{"formula": "rhombohedral ordered Si0.5Ge0.25Sn0.25", "sg": "R3m", "xc": "DFT (PBEsol)", "unit cell dimension a [Å]": 4.063, "unit-cell parameter c [Å]": 20.10, "D_calc [g/cm3]": 4.290, "average nearest-neighbor distance [Å]": 2.446, "shortest Sn nearest-neighbour distance [Å]": 2.560, "first-shell Sn bond distance (max.) [Å]": 2.594}
{"formula": "InSe", "case": "sheet", "xc": "DFT (PBEsol)", "unit cell dimension a [Å]": 3.997, "average nearest-neighbor distance [Å]": 2.642, "thickness between the outermost atoms [Å]": 5.345}
{"formula": "monoclinic CoNi3Ge2Si2", "sg": "Pm", "xc": "DFT (PBEsol)", "unit cell dimension a [Å]": 5.287, "lattice constant b [Å]": 3.260, "unit-cell parameter c [Å]": 5.730, "D_calc [g/cm3]": 7.337, "average nearest-neighbor distance [Å]": 2.288, "∠(a, c) of the conventional cell [°]": 90.16}
{"formula": "rhombohedral SbFeO3", "sg": "R3c", "case": "ferromagnetic", "xc": "DFT-LDA", "unit cell dimension a [Å]": 5.351, "unit-cell parameter c [Å]": 13.15, "D_calc [g/cm3]": 6.892, "average nearest-neighbor distance [Å]": 1.951}
{"formula": "tetragonal yttrium scandium indium nitride YSc2In3N6", "sg": "P4mm", "case": "P4mm ordering, 0% unlike pairs", "xc": "DFT (PBEsol)", "unit cell dimension a [Å]": 3.288, "unit-cell parameter c [Å]": 13.82, "D_calc [g/cm3]": 6.750, "average nearest-neighbor distance [Å]": 2.245}
{"formula": "cubic lead zirconium tin oxide Pb2ZrSnO6", "sg": "Fm-3m", "case": "at p = 7.5 GPa", "xc": "DFT (PBEsol)", "unit cell dimension a [Å]": 8.103, "D_calc [g/cm3]": 8.994, "average nearest-neighbor distance [Å]": 2.186, "shortest interatomic distance involving Pb [Å]": 2.865}
{"formula": "cubic indium aluminum oxide InAlO3", "sg": "Pm-3m", "xc": "DFT (PBEsol)", "unit cell dimension a [Å]": 3.677, "D_calc [g/cm3]": 6.339, "average nearest-neighbor distance [Å]": 1.991}
{"formula": "fcc titanium", "expt.": "Ti (P63/mmc): density = 4540 kg/m³ (at STP); Ti (fcc, Fm-3m): a = 4.02 Å (film, nanostructure, nanocrystalline, initial growth stage, ion-beam sputtered)", "xc": "DFT (PBE)", "unit cell dimension a [Å]": 4.105, "D_calc [g/cm3]": 4.598, "average nearest-neighbor distance [Å]": 2.902}
{"formula": "tetragonal lithium silver chloride LiAgCl2", "sg": "P4/mmm", "xc": "DFT (PBE)", "unit cell dimension a [Å]": 3.866, "unit-cell parameter c [Å]": 5.466, "D_calc [g/cm3]": 3.775, "average nearest-neighbor distance [Å]": 2.733}
{"formula": "Pb2ZrTiO6", "sg": "I4/m", "case": "+1.6% biaxial strain in the (001) plane", "xc": "DFT (PBEsol)", "unit cell dimension a [Å]": 5.745, "unit-cell parameter c [Å]": 8.025, "D_calc [g/cm3]": 8.143, "average nearest-neighbor distance [Å]": 2.118, "shortest Zr nearest-neighbour distance [Å]": 2.071, "first-shell Zr bond distance (max.) [Å]": 2.111}
{"formula": "stannite Cu2HgSiTe4", "sg": "I-42m", "expt.": "a = 6.092, c = 11.831 Å (tetragonal), density = 6.5416 g/cm³ (tetragonal, calculated from X-ray cell)", "xc": "r2SCAN meta-GGA", "unit cell dimension a [Å]": 6.152, "unit-cell parameter c [Å]": 11.84, "D_calc [g/cm3]": 6.418, "average nearest-neighbor distance [Å]": 2.596, "shortest Cu nearest-neighbour distance [Å]": 2.572, "first-shell Cu bond distance (max.) [Å]": 2.572}
{"formula": "rhombohedral ordered Sn0.3Si0.7", "sg": "R3m", "case": "uniaxial strain ∥ [11-20]: +1%", "xc": "DFT (PBEsol)", "unit cell dimension a [Å]": 4.075, "unit-cell parameter c [Å]": 49.96, "D_calc [g/cm3]": 3.806, "average nearest-neighbor distance [Å]": 2.414, "shortest Sn nearest-neighbour distance [Å]": 2.539, "first-shell Sn bond distance (max.) [Å]": 2.809}
{"formula": "GeAs2STe3", "sg": "Imm2", "case": "at 1 GPa", "xc": "DFT (PBE)", "unit cell dimension a [Å]": 5.678, "lattice constant b [Å]": 5.704, "unit-cell parameter c [Å]": 11.70, "D_calc [g/cm3]": 5.588, "average nearest-neighbor distance [Å]": 2.571, "shortest S nearest-neighbour distance [Å]": 2.335}
{"formula": "hexagonal zirconium aluminum carbide Zr2Al3C4", "sg": "P6_3/mmc", "case": "biaxially strained by +1% in the (11-20) plane", "expt.": "Zr2Al3C4 (P63/mmc): a = 3.34 Å (film, in-plane X-ray diffraction); unstrained Zr2Al3C4 (P63mc): density = 4.73 g/cm³ (ceramic)", "xc": "DFT (PBE)", "unit cell dimension a [Å]": 3.379, "unit-cell parameter c [Å]": 22.51, "D_calc [g/cm3]": 4.681, "average nearest-neighbor distance [Å]": 2.125, "shortest Zr nearest-neighbour distance [Å]": 2.341, "first-shell Zr bond distance (max.) [Å]": 2.517}
{"formula": "triclinic strontium chromium nitride Sr2CrN3", "sg": "P-1", "case": "at p = 3 GPa", "expt.": "Sr2CrN3 (P-1): a = 5.718, b = 5.954, c = 6.659 Å (single crystal, 173 K, single-crystal X-ray diffraction, on the paper's own axes)", "xc": "r2SCAN meta-GGA", "unit cell dimension a [Å]": 5.637, "lattice constant b [Å]": 5.910, "unit-cell parameter c [Å]": 6.604, "D_calc [g/cm3]": 4.900, "average nearest-neighbor distance [Å]": 2.036, "shortest N nearest-neighbour distance [Å]": 1.709}
{"formula": "Sc6Ni16Si7", "sg": "Fm-3m", "expt.": "a = 11.429 Å (Mg6Cu16Si7 type)", "xc": "DFT (PBE)", "unit cell dimension a [Å]": 11.42}